Computed values

[AM05] monoclinic CaH4O2BrCl in Cm, no. 8: hole mass (harmonic mean over directions) = 1.745 m_e
[HSE06] triclinic MnWO4 (manganese tungstate) in P-1, no. 2, fixed CuWO4 cell (remark: without LO-TO splitting): top optical phonon = 959 cm⁻¹ [lab value: unstrained MnWO4 (wolframite, P2/c): highest zone-centre phonon = 885 cm⁻¹ (298 K, highest Raman-active mode, Ag; infrared modes not listed, Raman spectroscopy)]
[PBEsol] LiNa2CuO2 in I4/mmm: bulk modulus = 52 GPa
[MS1] tetragonal Ga4InCuY in P4/mmm, no. 123 (remark: doubtful: it includes the strain energy of another functional's geometry): energy of formation = -0.35 eV per atom
[SCAN+rVV10] rhombohedral ordered Mg0.5Hg0.5S in R-3m, no. 166, biaxially strained by -0.5% in the (0001) plane: energy relative to the unstrained cell = 0.382 meV/atom, mean in-plane stress, positive in tension = -0.394 GPa
[PBEsol] scheelite yttrium niobate, biaxially strained by +0.8% in the (001) plane: volume = 12.3 Å³ per atom [lab value: unstrained YNbO4 (C2/c): volume = 12.22 Å³/atom (diffraction)]
[r2SCAN] orthorhombic Mo2TiSi6 in C222, no. 21 (remark: doubtful): electron-phonon coupling constant λ = 0.375, electrons' mean free path at 300 K = 6.121 nm
[PBEsol] SrLaAg2As2 in P-3m1: density of states within about 0.2 eV of the Fermi level = 0.389 states/eV per atom, shear modulus (Hill average) = 35.43 GPa, Young's modulus (Hill average) = 90.26 GPa, elastic constant C11 = 140.3 GPa, elastic constant C12 = 54.78 GPa, elastic constant C13 = 42.74 GPa
[r²SCAN+D4] AgAsO3 in C2/m: theoretical smallest direct gap = 0.876 eV
[PBEsol+SOC] tetragonal Ag2Mn in P4/nmm, no. 129 (remark: not the ground state): net moment = 1.11 μB per atom
[r²SCAN+rVV10] Ta2NbCN2 in Ama2: volume = 11.6 Å³ per atom
[HISS] La6Al2O in Fm-3m, +1.5% uniaxial strain along [110], other dimensions held: theoretical band gap = 0.00 eV
[r2SCAN] B2 CoSc: largest spin moment on one atom = 1.069 μB
[r2SCAN] Rb3AuSeS in R3c: density = 4.166 g/cm³, mean distance to the nearest neighbour = 2.869 Å, lattice constant a = 9.209 Å, lattice constant c = 18.38 Å, mean distance from the Rb site to its 6 nearest neighbours = 3.503 Å
[PBEsol] tetragonal NiV in P4/mmm, no. 123: lowest optical phonon at the zone centre (negative if imaginary) = 207.3 cm⁻¹
[SevenNet-0 (machine-learned potential)] Na3PO4 in I-42m: lowest optical phonon at the zone centre (negative if imaginary) = 130.7 cm⁻¹
[MS-PBEl] triclinic NBrCl in P-1, no. 2, biaxially strained by +2.4% in the (100) plane: theoretical band gap = 2.42 eV
[PBEsol] monoclinic SbGa3Se4TeS in Cm, no. 8 (remark: doubtful): hole mass (harmonic mean over directions) = 1.038 m_e
[r2SCAN] monoclinic BiSb3In4O12 in Pm, no. 6: volume = 13.5 Å³ per atom
[HSE06] tetragonal V2YLaO8 in I-4, no. 82, (100) in-plane biaxial strain of -3%, no out-of-plane cell relaxation: theoretical smallest direct gap = 4.512 eV
[rev-vdW-DF2] Zr2Mo in P-3m1: density of states within about 0.2 eV of the Fermi level = 1.231 states/eV per atom
[HISS] hexagonal Au2Hf in P6/mmm, no. 191: density of states within about 0.2 eV of the Fermi level = 0.361 states/eV per atom, mean Fermi velocity = 7.805 10⁵ m/s
[LDA] tetragonal AuCs5I4 in I4/mmm, no. 139: energy of formation = -1.46 eV per atom
[LDA] monoclinic ZrTe2Se in P21/m, no. 11: theoretical band gap = 0.00 eV
[GW (G₀W₀@r²SCAN)] NaBiSSe in R3m: theoretical band gap = 2.10 eV
[r2SCAN] orthorhombic BiHgOTe in Cmme, no. 67, at 1.5 gigapascals (remark: without LO-TO splitting): top optical phonon = 364 cm⁻¹
[r²SCAN+D3(BJ)] ZrSiO4 in I41/amd: volume = 10.9 Å³ per atom [lab value: volume = 10.91 Å³/atom (diffraction)]
[HSE06] tetragonal VW3GeSi7 in P4mm, no. 99: density of states within about 0.4 eV of the Fermi level = 0.179 states/eV per atom
[SevenNet-l3i5 (machine-learned potential)] monoclinic ordered Hf0.5ZrTi0.5N in Pm, no. 6 (remark: without LO-TO splitting): top optical phonon = 489 cm⁻¹
[PBEsol] KInO2 in P63/mmc, +2% biaxial strain in the (11-20) plane (remark: without LO-TO splitting): top optical phonon = 485 cm⁻¹
[SevenNet-l3i5 (machine-learned potential)] trigonal Ir6CoFe2 in P-31m, no. 162: energy of formation = 0.04 eV per atom
[WC] Sc2S in P-3m1: lowest optical phonon at the zone centre (negative if imaginary) = 178.9 cm⁻¹